Calculated properties

* KBaPdTaO$_6$ in #216: r2SCAN+rVV10 atomic volume 12.6 Å³ per atom
* 2H-molybdenum ditelluride: HSE06 calculated band gap E$_g$ 1.20 eV [observed: band gap = 0.88 eV (2H, 300 K, infrared measurement at ambient conditions)]
* Nb$_9$Mo$_2$C$_9$ in #2: r2SCAN incompressibility 241 GPa
* CuMg$_2$AlTe$_4$ in #82: r2SCAN+rVV10 calculated band gap E$_g$ 2.07 eV
* ZrV2O7 in Pa-3, Mo on V's site: the study of a defect in HSE06 (with r2SCAN's lattice and size correction) deepest defect level from the nearest band edge (HSE06) 0.48 eV, dopant donor level below the CBM (HSE06) 0.48 eV
* CsPrBr4 in P4/nbm: r2SCAN+rVV10 electron density-of-states effective mass 1.27 m_e, hole DOS mass 6.86 m_e, smallest vertical gap to the next band up among states near the conduction band edge 0.37 eV, electron effective mass in the lightest direction 0.59 m_e, largest principal value of the conduction-band effective mass tensor 2.07 m_e, energy separation between the CBM and the opposite-spin conduction band edge 0.00 eV
* Li$_4$Ba$_3$Cu$_2$Ge$_2$SiS$_{12}$ in #5, P substituting for S (P$_{S}$): r2SCAN acceptor emission bandwidth at RT 0.33 eV
* Y2Se2S in Pnma: HSE06 calculated band gap E$_g$ 1.20 eV
* rhombohedral HfNpC₂ (101̄4) in R3̄m: RPBE (remark: on (10−14), next to C and Np, at a higher saddle than the lowest, with the bond at 1.32 Å) transition-state energy E$_{TS}$ for dissociative adsorption of N$_2$ with the RPBE functional 1.16 eV
* La$_4$GeN$_3$ in #11: r2SCAN incompressibility 95 GPa
* Nb$_3$Cl$_7$ in #64: HSE06 calculated smallest valence-to-conduction band separation at the same k-point 1.41 eV
* V2O5·3H2O in C2: r2SCAN+rVV10 formation enthalpy -1.65 eV per atom
* NiSnP$_2$S$_6$ in #146, (0001) facet: r2SCAN+rVV10 surface energy per unit area 0.13 J/m2
* TiO(NO$_3$)$_2$ (titanyl nitrate) in #43: r2SCAN+U+rVV10 G-modulus 27 GPa, tensile modulus 68 GPa
* ordered Mg$_{0.5}$Zn$_{1.5}$NbIr in #122, (105) facet: r2SCAN surface energy per unit area 2.08 J/m2
* MnNi$_{12}$Si$_{12}$ in #47: r2SCAN formation enthalpy -0.42 eV per atom